Computed values

When CsTiSe$_2$ in C2/c, No. 15 is calculated with DFT-r2SCAN, the bulk modulus B$_0$ is 15 GPa.

When iron chromium sulfide in C2/m, No. 12 is calculated with r²SCAN-L (remark: doubtful: it includes the strain energy of another functional's geometry), the E$_f$ is -0.59 eV per atom. In experiments on FeCr2S4 (Fd-3m), the formation enthalpy is -488 kJ/mol (at 298 K, by galvanic cell measurements).

We ran DFT-r2SCAN on a neutral Cs vacancy in Cs2IrF6 in Fm-3m (36-atom cell) and found that its mean outward NN displacement Δr around the defect is 0.085 Å and its max. displacement of host atoms is 0.094 Å.

We ran SevenNet-l3i5 (machine-learned potential) on elpasolite Rb$_2$NaCuF$_6$ and found that its G$_H$ is 21.91 GPa, its Hill-averaged Young's modulus is 56.02 GPa, its c$_{11}$ is 72.69 GPa, its c$_{12}$ is 26.83 GPa, its c$_{44}$ is 21.26 GPa and its Poisson's ratio from the Hill-averaged bulk and shear moduli is 0.278.

We ran TM on a S substitutional on O (SO) (site 1 of 2) in Ba$_3$MoO$_6$ in R-3, No. 148 (on 1 of 24 sublattice sites) (remark: doubtful: it includes the strain energy of another functional's geometry) and found that its ΔE$_{sub}$ is 2.31 eV.

We ran AM05 on the (100) surface of Cs2SnBr4I2 in I4/mmm (15.9 Å film) (remark: doubtful: it includes the strain energy of another functional's geometry) and found that its surface energy is 0.07 J/m^2.

When a neutral Sn vacancy (VSn) (next to 2 S and 4 Se) in Sn$_2$SSe$_3$ in Pmn2$_1$, No. 31 (24 atoms per supercell) is calculated with HSE06+D3(BJ), the calculated maximum gap around the Fermi energy is 0.914 eV and the calculated HOMO-LUMO energy gap ΔE$_{HL}$ is 0.914 eV.

We ran SG4 on Hg$_2$ZnCd$_3$S$_2$Se$_4$ in P1, No. 1 (remark: doubtful: the gap is so narrow that the bands may be inverted) and found that its CBM effective mass is 0.03 m₀.